DFT results

crystal; symmetry; system; theory; remark; result; measured
MoPt7; P-6m2; -; WC; -; density of electronic states g(E) within roughly 0.2 eV on either side of the Fermi level 1.294 states/eV per atom; -
ZnSn₂CdO₄; Imm2; -; HSE06+D3; -; theoretical minimum direct band gap 1.655 eV; -
RbCsBr₂I₄; R3̄m; -; PET-MAD-S 1.6 (machine-learned potential); -; "elastic constant C11 14.69 GPa; elastic constant C12 7.84 GPa; elastic constant C13 -1.42 GPa; elastic constant C33 30.05 GPa; elastic constant C44 0.87 GPa"; -
PSeO; I4/mmm; -; PBEsol+D3(BJ); -; density of electronic states g(E) within roughly 0.2 eV on either side of the Fermi level 0.157 states/eV per atom; -
4H-Ag; P63/mmc; -2% uniaxial strain along [0001]; DFT (r2SCAN); -; mean atomic volume 17.2 Å^3/atom; unstrained Ag (P63/mmc): volume 18.04 Å³/atom (diffraction)
Pt₅W; P4/mmm; -; DFT-PBEsol; -; formation energy per atom -0.16 eV/atom; -
Ni2AlB2; Cmmm; -; hybrid DFT (HSE06); -; theoretical bandgap 0.00 eV; -
Pt₄SiGe₃; Pm; -; MACE-MPA-0 (machine-learned potential); -; formation energy per atom -0.53 eV/atom; -
Sr₃BaO₃; Imm2; (001)-plane biaxial strain: +1%, cell clamped out of plane; PBEsol+D3(BJ); doubtful: the gap is so narrow that the bands may be inverted; directionally averaged hole effective mass (harmonic mean) 0.540 m_e; -
Sn2PtTe6; P-3m1; -2.4% biaxial strain in the (10-10) plane; rev-vdW-DF2; -; mean atomic volume 28.3 Å^3/atom; -
GaAl₂Zn₃Au₃Ti₃; P1̄; P1̄ site ordering, fraction of unlike pairs = 67%; DFT (r2SCAN); -; density of electronic states g(E) within roughly 0.4 eV on either side of the Fermi level 0.549 states/eV per atom; -
MoHgF₆; Fm3̄m; -; DFT (LDA); doubtful: it includes the strain energy of another functional's geometry; formation energy per atom -2.16 eV/atom; -
WRh₂MnO₈; Cmmm; -; DFT (r2SCAN); -; "density of electronic states g(E) within roughly 0.4 eV on either side of the Fermi level 0.364 states/eV per atom; spin polarization ratio near the Fermi energy 40.32 %; maximum local spin moment 3.153 μ_B"; -
Ta2WSi3C6; P3m1; -; PET-OMat-S (machine-learned potential); without LO-TO splitting; maximum zone-center phonon frequency (no LO-TO splitting) 809 1/cm; -
Pt₂TaMg; Fm3̄m; -; hybrid DFT (HSE06); -; mean atomic volume 16.2 Å^3/atom; -
Y₂MgTe₄; R3̄m; cell parameters taken from MgBi₂Te₄; rev-vdW-DF2; -; "Voigt–Reuss–Hill shear modulus 17.44 GPa; polycrystalline Young's modulus (Hill) 43.40 GPa; elastic constant C11 62.60 GPa; elastic constant C12 16.22 GPa; elastic constant C13 14.20 GPa"; -
ZnCu₂O₄; I4₁/a; -; DFT (r2SCAN); -; mean atomic volume 9.7 Å^3/atom; -
PtCu₄Ag₂; Imm2; +1.2% uniaxial strain parallel to [100]; DFT (r2SCAN); -; "longest Ag–X distance (X = first-shell neighbor) 2.957 Å; average transverse strain -0.480 %"; -
Pb2GeMgTe4; Cmmm; -; DFT-PBEsol; -; formation energy per atom -0.34 eV/atom; -
Co₆FeNi; Cmmm; -; DFT-PBEsol; -; "density of electronic states g(E) within roughly 0.2 eV on either side of the Fermi level 1.109 states/eV per atom; spin polarization ratio near the Fermi energy -70.44 %; Voigt–Reuss–Hill shear modulus 107.4 GPa; polycrystalline Young's modulus (Hill) 279.0 GPa; maximum local spin moment 2.492 μ_B; Poisson's ratio (Voigt–Reuss–Hill average) 0.299"; -
RuAgRbCl₆; P312; -; DFT (r2SCAN); doubtful: the cells may be in different spin or electronic states, so their differences needn't come from the stated change; maximum local spin moment 1.325 μ_B; -
PtCs₂Te₂; Immm; -; DFT (r2SCAN); doubtful: it includes the strain energy of another functional's geometry; formation energy per atom -0.99 eV/atom; -
MoVN₂; P6̄m2; -; hybrid DFT (HSE06); -; mean atomic volume 9.1 Å^3/atom; -
SnGeP2; I-42d; -; optB88-vdW; -; mean atomic volume 24.2 Å^3/atom; -
CuCo₃LuC; P6/mmm; -; DFT (r2SCAN); -; mean atomic volume 11.7 Å^3/atom; -
Al₃InSbAs₃; P3m1; -; hybrid DFT (HSE06); -; theoretical minimum direct band gap 1.180 eV; -
RbKCs₂Se₆; Cm; -; PET-OMAD-S (machine-learned potential); -; "Voigt–Reuss–Hill shear modulus 7.32 GPa; polycrystalline Young's modulus (Hill) 18.87 GPa; Poisson's ratio (Voigt–Reuss–Hill average) 0.289; polycrystalline longitudinal elastic wave velocity v_l 2.391 km/s; polycrystalline transverse sound velocity 1.303 km/s; Debye temperature from elastic constants 134.5 K"; -
ZrTiS₂Se₂; C2/m; -; rev-vdW-DF2; -; density of electronic states g(E) within roughly 0.2 eV on either side of the Fermi level 0.147 states/eV per atom; -
NiCsO₂; Cmcm; AFM, alternating (001) planes; DFT-PBEsol; -; "density of electronic states g(E) within roughly 0.4 eV on either side of the Fermi level 0.652 states/eV per atom; maximum local spin moment 0.000 μ_B; total energy relative to the FM-initialised calculation 41.90 meV per Ni atom"; -
C₃H₃BrN₂O₃; P2₁/m; under biaxial strain of -1% in the (001) plane; HISS; -; theoretical minimum direct band gap 4.650 eV; -
Be₃Cd₂S₅; I4̄m2; -; MS0; doubtful: it includes the strain energy of another functional's geometry; formation energy per atom -0.92 eV/atom; -
Si₂Te₃; P3̄1m; -; TM; -; "589 nm reflectivity 43.78 %; real refractive index (589 nm) 4.440; k (589 nm) 1.412; real refractive index (193 nm) 1.020; k (193 nm) 2.361"; -